{"compound": "AsCl5 (arsenic pentachloride)", "space_group": "Cmm2, No. 35", "method": "r2SCAN+D4", "volumetric mass density [g/cm3]": 2.31}
{"compound": "Sr5CaSn3", "space_group": "Imm2, No. 44", "method": "r2SCAN meta-GGA", "volumetric mass density [g/cm3]": 3.70, "E_hull (compound itself excluded from the hull) [meV atom⁻¹]": 39, "cohesive energy (E_coh) [eV atom⁻¹]": 3.05}
{"compound": "LaLuF6", "space_group": "P1", "method": "r2SCAN meta-GGA", "net spin moment [Bohr magnetons per atom]": 0.00}
{"compound": "Ti3W2Si3", "space_group": "P6_3/mcm, No. 193", "method": "DFT (PBE)", "formation energy per atom [eV atom⁻¹]": -0.57}
{"compound": "(S2N2)(SF2)2", "space_group": "P-1, No. 2", "method": "r2SCAN+D4", "average volume per atom [A^3/atom]": 16.9}
{"compound": "KBaLaTiO5", "space_group": "P4/nmm, No. 129", "method": "r2SCAN meta-GGA", "average volume per atom [A^3/atom]": 15.8}
{"compound": "KLiSn2", "space_group": "C2/c, No. 15", "system": "spin-restricted", "method": "r2SCAN meta-GGA", "volumetric mass density [g/cm3]": 3.51, "cohesive energy (E_coh) [eV atom⁻¹]": 2.50}
{"compound": "BeAl2GeO6", "space_group": "P2_1, No. 4", "method": "r2SCAN meta-GGA", "average volume per atom [A^3/atom]": 8.5}
{"compound": "CoO(OH) (cobalt oxyhydroxide)", "space_group": "R3m, No. 160", "method": "r2SCAN meta-GGA", "net spin moment [Bohr magnetons per atom]": 0.00}
{"compound": "Mg3Bi2 (magnesium bismuthide)", "space_group": "R32, No. 155", "method": "DFT (PBE)", "average volume per atom [A^3/atom]": 30.4}
{"compound": "Na2NiO2", "space_group": "Immm, No. 71", "method": "the learned potential PET-OMATPES", "MLIP-only relaxed energy of the most stable alternative structure found minus that of the crystal [meV atom⁻¹]": -6}
{"compound": "Na6PS5I", "space_group": "F-43m", "method": "HSE06 hybrid DFT", "calculated band-gap energy [eV]": 3.33}
{"compound": "Sn2SeS", "space_group": "P2_1/m, No. 11", "method": "vdW-DF-cx", "volumetric mass density [g/cm3]": 5.78, "E_hull (compound itself excluded from the hull) [meV atom⁻¹]": 6}
{"compound": "HfPdGa", "space_group": "P-62c, No. 190", "method": "DFT (PBE)", "net spin moment [Bohr magnetons per atom]": 0.00}
{"compound": "Sm2WSiO8", "space_group": "I-4m2, No. 119", "method": "a learned potential, at 300 K with vibrations, on a structure that the potential relaxed and DFT didn't", "vibrationally corrected equilibrium volume at 300 K (machine learning interatomic potential) [A^3/atom]": 13.95}
{"compound": "Co2As (dicobalt arsenide)", "space_group": "P-62m, No. 189", "method": "r2SCAN meta-GGA", "remark": "the magnetic order is undecided", "maximum atomic magnetic moment μ_max [μ_B]": 1.46, "volume magnetization μ_0M [T]": 0.58, "abs(P(E_F)) [%]": 8, "energy gain of the FM state over the most stable alternative spin configuration [meV per magnetic atom]": 0.0}
{"compound": "As3P", "space_group": "R3", "method": "r2SCAN meta-GGA", "volumetric mass density [g/cm3]": 4.58, "cohesive energy (E_coh) [eV atom⁻¹]": 2.94}
{"compound": "Eu2Si", "space_group": "Pnma, No. 62", "method": "r2SCAN meta-GGA", "average volume per atom [A^3/atom]": 29.2, "lab value": "volume 30.87 Å³/atom (diffraction)"}
{"compound": "RbH2SI", "space_group": "Pmma, No. 51", "method": "rev-vdW-DF2", "average volume per atom [A^3/atom]": 31.5}
{"compound": "ZnFeCrO4", "space_group": "P-4m2, No. 115", "method": "r2SCAN meta-GGA", "spin polarisation of the current along its most favourable direction [%]": 0.0, "largest altermagnetic band splitting [eV]": 0.00, "mean altermagnetic spin-splitting energy ⟨ΔE⟩ [eV]": 0.000, "stabilization energy of the best altermagnetic state over the best non-altermagnetic state [meV per magnetic atom]": -3.5}
{"compound": "K2IrF6 (potassium hexafluoroiridate(IV))", "space_group": "P-3m1, No. 164", "method": "r2SCAN meta-GGA", "net spin moment [Bohr magnetons per atom]": 0.00}
{"compound": "La2O2Te", "space_group": "P-3m1", "method": "DFT (PBE)", "formation energy per atom [eV atom⁻¹]": -2.90}
{"compound": "TcSBr", "space_group": "I-4m2, No. 119", "method": "HSE06 hybrid DFT", "calculated band-gap energy [eV]": 0.84}
{"compound": "NaLaSe4", "space_group": "P4/nbm", "method": "r2SCAN+rVV10", "volumetric mass density [g/cm3]": 5.16, "E_hull (compound itself excluded from the hull) [meV atom⁻¹]": 14, "cohesive energy (E_coh) [eV atom⁻¹]": 4.04}
{"compound": "ZrCu", "space_group": "Pm-3m", "system": "no spin", "method": "r2SCAN meta-GGA", "volumetric mass density [g/cm3]": 7.46, "cohesive energy (E_coh) [eV atom⁻¹]": 4.88, "electronic DOS g(E_F) [per eV per atom]": 1.522, "lab value": "ZrCu (amorphous, metallic glass): density 7.33 g/cm³"}
{"compound": "Rb2C14(CO3)", "space_group": "P-6", "method": "r2SCAN+rVV10", "volumetric mass density [g/cm3]": 2.84, "E_hull (compound itself excluded from the hull) [meV atom⁻¹]": 58, "cohesive energy (E_coh) [eV atom⁻¹]": 6.81, "electronic DOS g(E_F) [per eV per atom]": 0.10}
{"compound": "KNbOI4", "space_group": "C2, No. 5", "method": "r2SCAN+rVV10", "formation energy per atom [eV atom⁻¹]": -1.34}
{"compound": "MgAlO(PO4)", "space_group": "C2/c, No. 15", "method": "r2SCAN meta-GGA", "formation energy per atom [eV atom⁻¹]": -2.92, "lab value": "MgAlO(PO4) (phase not stated): formation enthalpy -2405 kJ/mol"}
{"compound": "SrNi5Sn3", "space_group": "Cmcm, No. 63", "method": "r2SCAN meta-GGA", "average volume per atom [A^3/atom]": 17.9}
{"compound": "K3CeF6", "space_group": "Fm-3m, No. 225", "method": "r2SCAN+U", "average volume per atom [A^3/atom]": 21.6}
{"compound": "CaGeF6", "space_group": "P-31c", "method": "r2SCAN meta-GGA", "average volume per atom [A^3/atom]": 13.8}
{"compound": "half-Heusler LiAlSi", "method": "r2SCAN meta-GGA", "volumetric mass density [g/cm3]": 1.99, "E_hull (compound itself excluded from the hull) [meV atom⁻¹]": -115, "cohesive energy (E_coh) [eV atom⁻¹]": 3.53}